Relaxed structures from a DFT study of interstitial Pt in Dy2O3 (Ia-3)

They can include metastable forms and reference structures, such as a clean host or a free molecule. Learned potentials proposed many of the starting structures, and made any amorphous part.

A periodic cell (Dy32O48Pt, charge -1, atomic moments summing to 0.9 μB), relaxed in r2SCAN with forces of up to 0.19 eV/Å left:
81
Lattice="0 0 -10.5989 0 10.5989 0 10.5989 0 0" pbc="T T T"
Dy 2.673 2.959 -10.561
Dy 5.279 5.298 -10.579
Dy 2.692 8.239 -10.571
Dy 8.079 2.427 -10.46
Dy 7.988 7.615 -10.546
Dy 10.46 5.167 -10.427
O 3.921 1.348 -9.584
O 6.59 3.865 -9.636
O 1.5 6.68 -9.478
O 9.162 9.231 -9.528
O 9.601 1.345 -9.205
O 1.206 3.816 -9.196
O 9.119 3.928 -9.179
O 6.389 6.735 -9.208
O 4.397 9.005 -9.243
O 3.932 4.263 -9.073
O 1.51 9.56 -9.075
O 6.722 1.022 -9.034
O 9.237 6.54 -8.997
Dy 5.317 2.662 -8.297
Dy 0.042 7.96 -8.194
Dy 7.706 5.176 -8.054
Dy 3.362 10.492 -7.971
Dy 2.339 5.288 -7.92
Dy 8.345 10.567 -7.899
Dy 10.365 2.944 -7.765
Pt 0.846 0.378 -7.608
Dy 5.402 7.846 -7.551
O 3.961 6.311 -6.753
O 6.366 3.756 -6.664
O 6.703 9.519 -6.749
O 4.256 1.459 -6.637
O 9.165 4.408 -6.553
O 1.094 6.779 -6.601
O 9.507 9.031 -6.546
O 9.138 1.398 -6.297
O 1.462 3.863 -6.344
O 6.814 6.623 -6.277
O 3.939 9.152 -6.277
Dy 2.682 2.313 -5.287
Dy 5.33 5.26 -5.294
Dy 2.685 7.607 -5.258
Dy 7.978 3.009 -5.245
Dy 0.043 5.287 -5.218
Dy 7.944 8.205 -5.232
Dy 5.368 10.574 -5.236
Dy 10.515 10.519 -5.097
O 3.783 3.88 -4.25
O 6.839 1.353 -4.207
O 9.156 6.656 -4.174
O 1.5 9.198 -4.177
O 1.091 1.466 -3.962
O 9.602 3.779 -3.903
O 4.289 6.755 -3.899
O 6.364 9.095 -3.875
O 3.962 1.032 -3.776
O 6.67 4.232 -3.772
O 1.419 6.346 -3.736
O 9.23 9.479 -3.677
Dy 5.33 2.629 -2.94
Dy 0.035 7.877 -2.882
Dy 7.637 0.014 -2.576
Dy 2.993 5.265 -2.608
Dy 8.289 5.289 -2.624
Dy 2.365 10.572 -2.614
Dy 0.039 2.655 -2.303
Dy 5.324 7.926 -2.286
O 9.29 1.029 -1.479
O 6.676 6.343 -1.471
O 3.977 9.542 -1.469
O 4.254 3.792 -1.365
O 1.379 4.225 -1.442
O 6.385 1.495 -1.35
O 9.547 6.747 -1.293
O 1.106 9.061 -1.318
O 9.11 3.881 -1.206
O 1.545 1.341 -1.051
O 3.785 6.668 -1.051
O 6.847 9.215 -1.027
Dy 5.412 0.012 -0.009
Dy 0.02 10.591 -0.011
